At the PBE+D3(BJ) level, a sheet of Ga$_4$N$_3$Cl$_3$ (remark: doubtful) shows an EA of 4.16 eV.

At the r2SCAN meta-GGA level, GeSi$_5$N$_8$ [R$\bar{3}$m, no. 166] shows a theoretical energy gap of 3.03 eV.

According to DFT-LDA, Ag7Cd [Cmmm] (-2% biaxial strain in the (010) plane) has a volume per atom of 16.3 Å³/atom.

At the DFT (PBE) level, Cu$_2$GaAl$_3$ [Pmmm, no. 47] shows a volume per atom of 16.5 Å³/atom.

According to PBEsol+D3, RbMg$_2$AsSe [I$\bar{4}$m2, no. 119] (biaxial ε$_∥$ = -0.5%, (001) plane) has a lowest ω$_{opt}$(Γ) (< 0 if imaginary) of 47.37 cm-1.

At the PET-OMAD-S (machine-learned potential) level, a sheet of ZrCl (-0.8% in-plane biaxial strain) shows a lowest ω$_{opt}$(Γ) (< 0 if imaginary) of 81.54 cm-1.

At the PBE+D3(BJ) level, IrS$_2$ [P$\bar{3}$m1, no. 164] shows a ρ of 8.466 g cm⁻³, an average nearest-neighbour interatomic distance of 2.364 Å, a unit-cell parameter a of 3.508 Å, a unit cell dimension c of 4.717 Å and a S-site bond length averaged over the 3 nearest neighbours of 2.364 Å. In the lab, IrS2 (Pnma) shows a density of 8.43 g/cm³ (298 K).

At the GW (G₀W₀@PBE) level, KBBF (KBe$_2$BO$_3$F$_2$) (biaxial ε$_∥$ = -2.25%, (0001) plane) shows a theoretical energy gap of 8.90 eV. When unstrained KBe2BO3F2 (R32) is measured, the optical gap is 8.43 eV (UV absorption edge).

At the DFT (PBE) level, ZnTe (biaxial ε$_∥$ = +1%, (001) plane) shows a volume per atom of 30.1 Å³/atom. When unstrained ZnTe (F-43m) is measured, the volume is 28.22 Å³/atom (diffraction).

According to EAM (force field), CoPt [Pm$\bar{3}$m, no. 221] (in the CoFe lattice) has a bulk modulus K of 375 GPa.

According to WC, Cs$_2$TaNbO$_6$ [Pmm2, no. 25] (biaxial ε$_∥$ = -1.2%, (001) plane) has an electron effective mass m* of 0.49 m_0.

According to DFT (PBE), Rb$_2$S [Fm$\bar{3}$m, no. 225] (in the K$_2$S lattice) has a theoretical energy gap of 2.27 eV.

According to PET-OMat-S (machine-learned potential), Hg$_2$SSe [P3m1, no. 156] (-1% strain applied along the [0001] axis) has a volume per atom of 28.8 Å³/atom.

At the DFT (PBE) level, 2H-SiC [P6$_3$mc, no. 186] (from an initial WZ structure) shows an energy difference ΔE with respect to the Pmma phase of -771.8 meV per atom.

At the DFT-LDA level, LaMn3Si2 [P6/mmm] (spins ferromagnetic) shows a ΔH$_f$ of -0.32 eV/atom.

According to SevenNet-l3i5 (machine-learned potential), LaB$_6$ [Pm$\bar{3}$m, no. 221] has a volume per atom of 10.3 Å³/atom. When LaB6 (Pm-3m) is measured, the volume is 10.26 Å³/atom (diffraction).

According to DFT (PBE), Bi3Sb5 [R3m] (+2.25% shear strain between [0001] and [11-20]) has an energy relative to the unstrained structure of 1.169 meV per atom and a stress in shear of 0.429 GPa.

According to DFT (PBEsol), cubic CsPbBr$_3$ (+3% strain applied along the [110] axis) (remark: doubtful: the result may have an error that comes from the set-up or the analysis) has an electron effective mass m* of 0.20 m_0.

At the DFT (PBEsol) level, AgGaSeTe [P3m1] shows a volume per atom of 27.5 Å³/atom.

At the DFT-LDA level, Ir$_3$PdGeSi$_3$ [Pm, no. 6] shows a theoretical energy gap of 0.00 eV.

At the r2SCAN+rVV10 level, columbite-type SnO$_2$ shows an electron effective mass m* of 0.21 m_0. Experimentally, SnO2 (P42/mnm) has an electron mass of 0.3 m_e (density-of-states).

At the PET-MAD-S 1.6 (machine-learned potential) level, a sheet of SnSSe shows a lowest ω$_{opt}$(Γ) (< 0 if imaginary) of -99.43 cm-1.

At the LAK level, LiZr$_2$NiIn [Cmmm, no. 65] shows a ΔH$_f$ of -0.21 eV/atom.

At the DFT (PBEsol) level, AsTe [Fm$\bar{3}$m, no. 225] shows a volume per atom of 25.0 Å³/atom.

According to DFT (PBE), Sr$_2$TiSnO$_6$ [P4/mmm, no. 123] (in the Ba$_2$TiSnO$_6$ lattice) has an elastic tensor component C$_{33}$ of 228.9 GPa, an elastic tensor component C$_{44}$ of 83.74 GPa, a Poisson's ratio (Voigt–Reuss–Hill average) of 0.220, an isotropic aggregate V$_P$ of 6.602 km s⁻¹, a polycrystalline transverse sound velocity of 3.954 km s⁻¹ and a θ$_D$ from elastic constants of 543.0 K.

According to DFT (PBEsol), Heusler Ni2FeSi [Fm-3m] has a ΔH$_f$ of -0.32 eV/atom.

According to rVV10, SnGe$_4$SeTe$_4$ [R3m, no. 160] has a volume per atom of 29.3 Å³/atom.

According to mBJ, SrAl$_2$ZrO$_6$ [I$\bar{4}$2m, no. 121] has an electron effective mass m* of 1.41 m_0.

According to DFT (PBEsol), Al$_3$B$_3$N$_5$As [Cm, no. 8] has a volume per atom of 10.5 Å³/atom.

At the rev-vdW-DF2 level, MoVSn$_2$Se$_8$ [P2/m, no. 10] shows a theoretical energy gap of 0.00 eV.

At the LAK level, MnCoNi$_4$Al$_4$ [P4mm, no. 99] (remark: doubtful: it includes the strain energy of another functional's geometry) shows a ΔH$_f$ of -0.53 eV/atom.

According to DFT (PBEsol), 2H-Ge has a G$_{VRH}$ of 46.31 GPa, a Hill-averaged Young's modulus of 112.8 GPa, an elastic tensor component C$_{11}$ of 135.9 GPa, an elastic tensor component C$_{12}$ of 37.98 GPa, an elastic tensor component C$_{13}$ of 25.42 GPa and an elastic tensor component C$_{33}$ of 150.7 GPa. In the lab, Ge (Fd-3m) shows a shear modulus of 54.8 GPa and a Young's modulus of 130 GPa.